First-principles data

[r2SCAN+D3(BJ)] C₈H₆Cl₄ (space group P1̄): volume = 13.2 Å³/atom
[hybrid DFT (HSE06)] WSi₂ (space group Pnma), biaxially strained by -1.6% in the (001) plane: calculated band gap = 0.00 eV; vs experimental value: WSi2 (hexagonal, P6222): band gap = 0.4 eV (film, resistivity vs temperature)
[DFT (r2SCAN)] FeCuAl (space group P4/nmm), ↑↑↓↓ spin order: largest spin moment on one atom = 2.367 μB
[HSE06+BSE] Tl₂SnF₂Cl₄ (space group C2/m), +2% equibiaxial strain in (001), other strain components zero: binding energy of the lowest direct exciton = 1.073 eV, energy of the lowest bright exciton = 3.715 eV, refractive index at 589 nm with excitons = 2.094
[PET-OMat-S (machine-learned potential)] Ca₅Ga₄Ge (space group P4/mmm) (remark: doubtful: it relaxed to a cell whose proportions differ from the given one's by over 8%): elastic constant C44 = 38.42 GPa, Poisson's ratio (Hill average) = 0.226, longitudinal speed of sound in a polycrystal = 4.381 km/s, transverse speed of sound in a polycrystal = 2.606 km/s, elastic Debye temperature = 295.1 K
[DFT (r2SCAN)] Cr₈Ir (space group I4/mmm), uniaxial strain ε = -1.5% along [001]: mean transverse strain = 0.379 %
[PET-OMat-S (machine-learned potential)] TiSi₄C₅ (space group R3m), uniaxial strain ε = +2% along [11̄00]: volume = 11.2 Å³/atom
[HSEsol] YRu3AlSn (space group P-6m2): calculated band gap = 0.00 eV
[BEEF-vdW] Pt₅Cu₂Al₇ (space group Cmmm): volume = 14.5 Å³/atom
[HISS] Au₂CuSb₄ (space group R3̄m) (remark: doubtful: the k-mesh, or the interpolation on it, may be too coarse): density of states within about 0.2 eV of the Fermi level = 0.312 states/eV per atom
[DFT (PBEsol)] Ta₂NbGe₂ (space group P4/mbm): formation energy = -0.38 eV/atom
[hybrid DFT (HSE06)] ZnTlGaSe₂Te₂ (space group C2), in the unit cell of ZnInGaSe₂Te₂: calculated band gap = 0.89 eV
[DFT (PBEsol)] ordered Ga₀.₅Al₀.₅N (space group Cm), biaxially strained by -0.75% in the (100) plane: mean electron effective mass = 0.25 m_e
[PET-MAD-S 1.6+D3(BJ) (machine-learned potential)] Zr₂TiSn₂Se₁₀ (space group P3m1), uniaxial strain ε = -2.4% along [11̄00]: volume = 24.7 Å³/atom
[DFT-LDA] Ca₂LaPt₂PdCd₃ (space group Amm2): density of states within about 0.2 eV of the Fermi level = 0.489 states/eV per atom
[MACE-MPA-0 (machine-learned potential)] LiCrO2 (space group C2/m), -1.5% biaxial strain in the (001) plane (remark: doubtful): volume = 9.1 Å³/atom; vs experimental value: unstrained LiCrO2 (R-3m): volume = 8.76 Å³/atom (diffraction)
[DFT (PBEsol)] ScFeC₂ (space group Amm2), biaxially strained by +0.8% in the (001) plane: calculated band gap = 0.00 eV
[HSE06+D3(BJ)] SnS2 (space group R-3m), at 3 GPa: calculated smallest direct gap = 2.456 eV; vs experimental value: SnS2 (CdI2 type (C6), P-3m1) at ambient pressure: smallest direct gap = 2.88 eV (direct transition, optical absorption)
[r2SCAN+D3(BJ)] Sc₂Si₄O₁₁ (space group P1̄): longest distance from O to its first shell of neighbours = 1.816 Å
[DFT (r2SCAN)] HfCo₆Ge₆ (space group P6/mmm), biaxially strained by -0.8% in the (101̄0) plane: lattice constant c = 7.618 Å, density = 9.739 g/cm³, mean distance to the nearest neighbour = 2.411 Å, shortest distance from Co to its first shell of neighbours = 2.386 Å, longest distance from Co to its first shell of neighbours = 2.601 Å, strain normal to the (10-10) plane = 0.534 %
[DFT (PBEsol)] CsAgPtF₆ (space group P312) (remark: without LO-TO splitting): highest zone-center phonon frequency = 566 cm-1
[MS-B86bl] Ni₂B₃ (space group P6₃/mmc): formation energy = 0.06 eV/atom
[MACE-MPA-0 (machine-learned potential)] ScHf₂Fe₉ (space group R3̄m): volume = 13.9 Å³/atom
[DFT (r2SCAN)] CdZnAsH (space group R3̄m): mean electron effective mass = 0.21 m_e